Simulation summary

1. FePd2Cu (space group #139): DFT-PBE E_form -0.11 eV atom⁻¹
2. KHS (space group #11): the Bethe-Salpeter equation (on r2SCAN's bands) total oscillator strength density of the lowest-lying bright exciton 0.16 per nm³, singlet–triplet exchange splitting of the lowest exciton 650.9 meV, lowest bright exciton oscillator strength for optimally polarised light 0.5 per nm³, Bethe-Salpeter binding energy E_b of the first singlet exciton 1.246 eV, energy of the first bright exciton relative to the lowest singlet exciton 74 meV
3. Cs2AgCl4 (space group #139): r2SCAN+rVV10 magnetic moment 0.00 μB per atom
4. NaAlS2 (space group #140): r2SCAN+rVV10 total (electronic + ionic) dielectric constant 10.2
5. Zr2CuSb3 (space group #115), compare: mixture: DFT-PBEsol volume V from the PBE functional revised for solids (PBEsol) 21.39 A^3/atom, E_f (PBEsol) -0.517 eV atom⁻¹; vs observed: volume 22.51 Å³/atom (diffraction)
6. WTeBr4 (space group #79): r2SCAN+rVV10 E_form -0.39 eV atom⁻¹
7. Li2CaBi2 (space group #139), wavelength: 633, thickness: 10: r2SCAN, for the best-conducting or the mean polarisation energy of the first plasmon for the polarisation of highest conductivity or averaged over polarisations 2.01 eV
8. Na2SnSe3 (space group #14): r2SCAN+rVV10 binding energy of the lowest excitonic state corrected for screening by lattice polarisation 0.0560 eV, lowest-exciton radius r_exc including lattice polarization 14.6 Å, 90th-percentile phonon energy weighted by contribution to ionic screening 33 meV, relative decrease in lowest-exciton binding energy from ionic screening 47 %, ratio E_b/ħω_ph for the direct exciton and the highest-frequency polar phonons 1.68